the Pd-Au compound PdAu [R-3m] was studied in r2SCAN, where its mean Fermi velocity equals 5.528 10⁵ m/s.
Within r2SCAN, the Eu-Ag-Au compound EuAg<sub>2</sub>Au<sub>3</sub> [P6/mmm] is found to have a theoretical band gap of 0.00 eV.
A freestanding sheet of C<sub>2</sub>CoN<sub>2</sub>S<sub>2</sub> [C2/m] (1 layer thick) was studied in LDA, where its largest spin moment on one atom equals 0.800 μB.
Zr substituting for Ti in TiMo3Al3 [R3] (1 in 5) was studied in LDA, where its density of states within about 0.4 eV of the Fermi level equals 0.796 states/eV per atom.
Within PBEsol, a neutral Ge-on-C antisite defect (site 2 of 5) in C<sub>5</sub>GeSi<sub>5</sub>Sn [P3m1] (36-atom supercell) is found to have a density of states within about 0.4 eV of the Fermi level of 0.155 states/eV per atom.
Within PBE, the (111) surface of L12 lanthanum tristannide [Pm-3m] (8.3 Å thick film) (remark: doubtful) is found to have a density of states within about 0.2 eV of the Fermi level of 0.660 states/eV per atom.
The (11-20) surface of CdMgSSe [R3m] (8.3 Å thick film) was studied in HSE06, where its theoretical band gap equals 3.24 eV.
Within SevenNet-0 (machine-learned potential), the (11-20) surface of Ge5SSe2Te2 [R3m] (4.0 Å film) is found to have a surface energy of 0.13 J/m².
A Zn dopant on a Ga site in GaP<sub>6</sub>Sb [R3m] (ε<sub>biaxial</sub> = +2%, strain plane (0001) in the ordered-cell basis, doping level 1/4) was studied in PBEsol, where its lattice constant a equals 7.413 Å, its lattice constant c equals 9.594 Å, its mean distance from the doped site to its 6 nearest neighbours equals 2.733 Å and its change in volume per atom equals -0.058 %.
Within LDA (VWN), the (110) surface of beta-Sn [I41/amd] (8.4 Å film) is found to have a theoretical band gap of 0.00 eV. When bulk Sn (I41/amd) is measured, the band gap is 0 eV (a metal, no gap).
sodium tantalate [R-3] was studied in PBE (remark: doubtful), where its hole mass (harmonic mean over directions) equals 2.502 m_e.
Within PBEsol, AlGa2BP4 [P-42m] is found to have a theoretical band gap of 1.04 eV.
Si substituting for P in beta-Li3PO4 [Pmn21] (1 in 4) was studied in PBE, where its lattice constant a equals 6.162 Å, its lattice constant b equals 5.317 Å, its lattice constant c equals 4.911 Å, its mean distance from the doped site to its 4 nearest neighbours equals 1.644 Å and its change in volume per atom equals 1.293 %.
Within PBEsol, the neutral O vacancy (site 1 of 3) in thortveitite-type indium disilicate (33-atom supercell) is found to have a theoretical widest gap near the Fermi level of 2.253 eV and a theoretical gap between filled and empty levels of 2.253 eV.
OSeW [P-6m2] was studied in HSE06 (remark: doubtful: the step to a band edge, which was taken from another method's bands, may not hold here), where its theoretical gap between filled and empty levels equals 0.000 eV.
The (10-10) surface of Fe2P-type GePt<sub>2</sub> [P-62m] (5.9 Å thick film) was studied in PBE, where its work function equals 4.97 eV.
Ti8Al2C3N3 [P3m1] was studied in PBE, where its density of states within about 0.4 eV of the Fermi level equals 0.434 states/eV per atom.
Neutral H in an interstitial position in ordered Ge<sub>0.75</sub>Si<sub>0.25</sub> [P-6m2] (32-atom supercell) was studied in r2SCAN, where its largest shift of a host atom equals 0.502 Å.
The (100) surface of B-type scandium oxide (4.3 Å thick film) was studied in PET-MAD-S 1.6 (machine-learned potential), where its surface energy equals 1.45 J/m².
A Hf dopant on a Ta site in Ge<sub>2</sub>Si<sub>2</sub>TaTi [C2] (sublattice concentration 1/6) was studied in PBEsol, where its lattice constant a equals 4.894 Å, its lattice constant b equals 8.430 Å, its lattice constant c equals 4.991 Å, its mean distance from the doped site to its 14 nearest neighbours equals 2.901 Å and its change in volume per atom equals 0.792 %.
Within HSE06@PBE, a freestanding sheet of tungsten dioxide [R3m] (2-layer) (remark: doubtful: the step to a band edge, which was taken from another method's bands, may not hold here) is found to have an electron affinity of 4.52 eV.
Within BLYP, the (101) surface of CoNiSi4 [P4/mmm] (9.2 Å film) is found to have a density of states within about 0.2 eV of the Fermi level of 0.220 states/eV per atom.
BaAgCuO<sub>2</sub> (barium silver copper oxide) [C2/c] was studied in AM05, where its electron effective mass equals 1.14 electron masses.
Within PBE+D3(BJ), the neutral N vacancy (next to 1 Hf and 3 Zr) in HfI<sub>2</sub>N<sub>2</sub>Zr [R3m] (24-atom supercell) (remark: doubtful: the moment doesn't fit the electron count, so bands are partly filled on this k-mesh) is found to have a net spin moment of the cell of 0.552 μB and a largest spin moment on one atom of 0.061 μB.
The (11-20) surface of Au-Ag-Al compound AuAgAl [R3m] (5.9 Å thick film) was studied in PBEsol, where its work function equals 4.38 eV.
Within r2SCAN, a N dopant on an O site (site 3 of 6) in CuZnO<sub>2</sub> (copper zinc oxide) [P3m1] (sublattice concentration 1/18) is found to have a lattice constant a of 3.198 Å, a lattice constant c of 15.59 Å, a mean distance from the doped site to its 4 nearest neighbours of 1.909 Å and a change in volume per atom of -0.108 %.
Within PBE, the (11-20) surface of BCV [P-6m2] (6.9 Å thick film) is found to have a density of states within about 0.2 eV of the Fermi level of 0.615 states/eV per atom.
Within PBEsol, a neutral Ge-on-Si antisite defect (site 2 of 3) in ordered Ge<sub>0.625</sub>Si<sub>0.375</sub> [P3m1] (32-atom supercell) is found to have a mean outward shift of the defect site's first shell of neighbours of 0.034 Å and a largest shift of a host atom of 0.043 Å.
ordered Zr<sub>0.5</sub>Ti<sub>0.5</sub>O<sub>2</sub> [Pmn2<sub>1</sub>] was studied in HSE06, where its theoretical band gap equals 4.94 eV. In the lab, Zr0.5Ti0.5O2 (alloy, Pbcn) shows a band gap of 3.65 eV (diffuse reflectance at room temperature).
Within SevenNet-l3i5 (machine-learned potential), the Hf-Ga compound Hf<sub>2</sub>Ga [I4/mcm] is found to have a volume of 19.9 Å³ per atom. Experimentally, Hf2Ga (I4/mcm) has a volume of 19.74 Å³/atom (diffraction).
A neutral Sn interstitial in Ge<sub>2</sub>Si<sub>3</sub>Sn [P3m1] (biaxially strained by +1% in the (0001) plane (ordered-cell indices), supercell of 24 atoms, chemical potentials of the pure elements) was studied in PBEsol, where its formation energy equals 2.93 eV.
Within rev-vdW-DF2, R8 germanium [R-3] is found to have a density of states within about 0.4 eV of the Fermi level of 0.171 states/eV per atom.